Simulation summary

r²SCAN predicts that Sn3SeTe2 (space group C2/m) (-0.8% uniaxial strain along [010]) has a cell volume per atom of 30 Å³ per atom.
GGA-PBE predicts that ZnO (space group P42/mnm) (+1% uniaxial strain along [001]) has a cell volume per atom of 13 Å³ per atom. As measured, unstrained ZnO (P63mc) has a volume of 11.80 Å³/atom (diffraction).